Computed values

formula & symmetry & case & theory & remark & result & lab value \\
\hline
Ag2CdGeTe2Se2 & No. 5 & - & r²SCAN+rVV10 & - & formation energy -0.25 eV/atom & - \\
Hf3GaC & No. 63 & - & DFT (r2SCAN) & - & shear modulus 110 GPa; Young's modulus 267 GPa & - \\
Y5Mo2O12 & No. 5 & - & r²SCAN+U & - & volume 13.2 Å³/atom & Y5Mo2O12 (C2/m): volume = 13.10 Å³/atom (diffraction) \\
Ba2Sr(PO4)2 & R-3m & pair: Ba Sr & PET-MAD, in a cluster expansion on structures that the potential relaxed and DFT didn't & - & share of antisites at 1000 K by a learned potential's cluster expansion 65.9 %; ordering energy by a learned potential's cluster expansion -1 meV per atom & - \\
ErVO4 & I41/amd & - & DFT (r2SCAN) & - & volume 12.9 Å³/atom & volume = 13.17 Å³/atom (diffraction) \\
SnVO4 & No. 65 & - & hybrid DFT (HSE06) & - & calculated least direct gap 2.90 eV; density 5.98 g/cm³; energy above competing phases 34 meV/atom & - \\
ordered Mg0.8Zn0.2O & No. 87 & - & hybrid DFT (HSE06) & - & calculated band gap 5.21 eV & - \\
CoNi (02-21) surface & No. 166 & - & DFT (r2SCAN) & - & work function 4.70 eV & - \\
MgHgTe2 & I-42d & - & hybrid DFT (HSE06) & - & calculated least direct gap 1.63 eV & - \\
La4BiTe3 (001) surface & No. 139 & - & DFT (r2SCAN) & - & surface energy 0.48 J/m2 & - \\
gupeiite (Fe3Si) & - & - & PBEsol+DMFT at 600 K with a fixed double counting & - & magnetic ions' share of the states at the poorer edge of the gap by DMFT, taken as 0 if there is no gap or a wide band sets it 0.00 %; mean lasting moment of the Fe atoms by DMFT 1.24 μB & - \\
Mg2Pd5 & No. 12 & - & DFT (r2SCAN) & - & density 8.97 g/cm³; energy above competing phases 24 meV/atom; cohesive energy 3.91 eV/atom; states at Fermi level 0.36 per eV per atom & - \\
NaSm2Rh2 & No. 71 & - & DFT (r2SCAN) & - & formation energy -0.45 eV/atom & - \\
Cr2F5 & No. 15 & - & DFT (r2SCAN) & - & density 3.71 g/cm³; energy above competing phases 28 meV/atom; cohesive energy 4.55 eV/atom & - \\
Ta2MnFe3 (11-20) surface & No. 194 & - & DFT (r2SCAN) & - & work function 4.17 eV & - \\
Co3MnO8 & No. 186 & - & r²SCAN+U & - & bulk modulus 160 GPa & - \\
RbInBr2 & No. 166 & - & AFQMC on the volume (with the RPA's size correction) & - & bulk modulus by AFQMC 20.9 GPa; volume by AFQMC 37.89 Å³ per atom; correction by AFQMC to the volume 0.1 % & - \\
ScNi5P2 & No. 71 & - & DFT (r2SCAN) & the magnetic order is undecided & net magnetic moment 0.12 μB/atom & - \\
MnAl4 & I4/m & - & DFT (r2SCAN) & - & largest atomic moment 3.14 μB; magnetisation 0.00 T; size of the spin polarisation at Fermi level 0.00 %; lead of parallel spins over the best other order -152 meV per magnetic atom & - \\
In2GeSe & No. 122 & - & hybrid DFT (HSE06) & - & calculated band gap 0.49 eV & - \\
Dy3CrS6 & No. 58 & - & PBEsol+DMFT at 600 K with a fixed double counting & 4f levels left out & magnetic ions' share of the states at the poorer edge of the gap by DMFT, taken as 0 if there is no gap or a wide band sets it 21 % & - \\
MnCuAl2 (110) surface & No. 123 & - & DFT (r2SCAN) & - & surface energy 1.51 J/m2 & - \\
Cr9CoB6 & No. 87 & - & DFT (r2SCAN) & - & bulk modulus 204 GPa & - \\
Zn2SiSe4 & No. 121 & - & hybrid DFT (HSE06) & - & calculated band gap 3.12 eV & - \\
CaCu5-type LaNi5 (21-30) surface & - & - & DFT (r2SCAN) & - & work function 3.49 eV & LaNi5 (phase not stated): work function = 3.47 eV (1200 to 1450 K, thermionic, at maximum emission current, thermionic emission) \\
LiHgAsO4 (213) surface & No. 82 & - & DFT (r2SCAN) & - & surface energy 0.45 J/m2 & - \\
Bi4SnTe7 & P-3m1 & - & r²SCAN+rVV10 & - & bulk modulus 32 GPa & - \\
Sm3Au3Bi4 (321) surface & No. 220 & - & DFT (r2SCAN) & may be polar & surface energy 0.87 J/m2 & - \\
cubic CdS & No. 216 & - & hybrid DFT (HSE06) & - & calculated least direct gap 2.11 eV & band gap = 2.42 eV (sphalerite, 298 K) \\
BaSbO3 & No. 225 & - & hybrid DFT (HSE06) & - & calculated band gap 1.45 eV & smallest direct gap = 2.54 eV (breathing-distorted cubic perovskite, powder, 300 K, diffuse reflectance spectroscopy) \\
RaSiN2 & No. 64 & - & DFT (r2SCAN) & - & density 7.24 g/cm³; energy above competing phases -150 meV/atom; cohesive energy 5.19 eV/atom & - \\
Ta3SiTe6 & Pnma & - & r²SCAN+rVV10 & - & shear modulus 27 GPa; Young's modulus 66 GPa & - \\